With SevenNet-l3i5 (machine-learned potential), we obtain for HfZrTi2O8 [P-42m] a mean atomic volume of 10.8 Å^3/atom.

With DFT-r2SCAN, we obtain for titanium(II) oxide (TiO) [P-62m] a mean atomic volume of 10.3 Å^3/atom. As measured, TiO (Fm-3m) has a volume of 9.89 Å³/atom (diffraction).

Calculations on K3MnCl5 [I4/mcm] (spins ferromagnetic) with DFT-PBEsol yield a mean atomic volume of 27.5 Å^3/atom.

Calculations on BaSrCa2Sb2O [I4mm] with DFT-HSE06 yield a mean atomic volume of 29.3 Å^3/atom.

With DFT-r2SCAN, we obtain for Ru3NiCo3 [R3m] (remark: doubtful) a mean atomic volume of 12.3 Å^3/atom.

Calculations on C4HN5 [P2_1/c] (+1% uniaxial strain along [100]) with r2SCAN+D3(BJ) yield a mean atomic volume of 12.3 Å^3/atom. Experimentally, unstrained C4HN5 (P21/c) has a volume of 12.72 Å³/atom (200 K, diffraction).

With MACE-MPA-0 (machine-learned potential), we obtain for K3TaSeTe3 [R3m] (-0.5% uniaxial strain along [0001]) a mean atomic volume of 39.6 Å^3/atom.

Calculations on Y2AuAg3 [P4mm] with DFT-PBEsol yield a mean atomic volume of 20.4 Å^3/atom.